DFT results

- AlI3 (aluminum iodide) (R-3, No. 148): HSE06+D3 computed Eg 2.93 eV
- CsSbO2 (P-4, No. 81): HSE06 computed Eg 3.77 eV
- SnGeF6 (R-3, No. 148): HSE06 computed Eg 5.45 eV
- SrRhSi3 (I4mm): r2SCAN computed Eg 0.00 eV
- Li3Pb4 (P4/mmm): r2SCAN computed Eg 0.00 eV
- KSrMoN3 (Cc): BEEF-vdW computed Eg 1.46 eV
- orthorhombic barium iodide: DD-r²SCANH with spin-orbit coupling computed Eg 4.76 eV
- KIrAs (P4/nmm, No. 129): r2SCAN computed Eg 0.00 eV
- AlGeTe3 (R-3), start: r²SCAN: GW (G0W0 from r²SCAN) computed Eg 1.92 eV
- Rb2Pd3S4 (Fmmm, No. 69): HSE06 computed Eg 2.14 eV
- LuCuSeS (P3m1, No. 156): HSE06 computed Eg 2.27 eV
- PmTaO4 (P2_1/c, No. 14), start: r²SCAN: GW (G0W0 from r²SCAN) (remark: 4f levels left out) computed Eg 5.68 eV
- Rb3BrF2 (Immm, No. 71): r2SCAN computed Eg 5.09 eV
- chalcopyrite copper aluminum ditelluride: DD-r²SCANH with spin-orbit coupling computed Eg 2.16 eV; vs experiment: band gap 2.06 eV (chalcopyrite, 300 K)
- Fr2SnBi2 (Ibam, No. 72): HSE06 computed Eg 0.64 eV
- La2MgO4 (Cmce, No. 64): HSE06 computed Eg 4.56 eV
- InTaF6 (R-3, No. 148): r²SCAN+rVV10 computed Eg 3.79 eV
- KSnAs3O6 (R3, No. 146): r2SCAN computed Eg 3.71 eV
- beta-gallium selenide: DD-RSH-CAM with spin-orbit coupling computed Eg 2.09 eV; vs experiment: band gap 2.01 eV (295 K, photoluminescence peak)
- Ac2CdSe4 (Fd-3m): HSE06 computed Eg 1.47 eV
- Ba2AcNb7O17 (P2/m, No. 10): r2SCAN computed Eg 0.00 eV
- BeCN2 (Cm, No. 8): HSE06 computed Eg 3.87 eV
- SnBr2 (Pnma): HSE06 computed Eg 3.11 eV; vs experiment: band gap 3.5 eV (single crystal, 300 K, optical absorption)
- Li2TiSnS4 (Cm, No. 8): r2SCAN computed Eg 1.56 eV
- CuCl (copper(I) chloride) (P3_121, No. 152): HSE06 computed Eg 3.59 eV; vs experiment: CuCl (phase not stated): band gap 3.4 eV (4.2 K, direct)
- Bi2TeO6 (Cmce, No. 64): HSE06 computed Eg 2.88 eV
- NBrO3 (C2, No. 5): r²SCAN+D4 computed Eg 2.42 eV
- MgPt2In (Fm-3m, No. 225): PBEsol computed Eg 0.00 eV
- CaPbHgO4 (P2/m): HSE06 computed Eg 1.41 eV
- Cs6PtTe2 (Fm-3m, No. 225): HSE06 computed Eg 2.02 eV
- SrPtCd (Pnma, No. 62): r2SCAN computed Eg 0.00 eV
- RuAsTe (P2_1/c, No. 14): HSE06 computed Eg 0.73 eV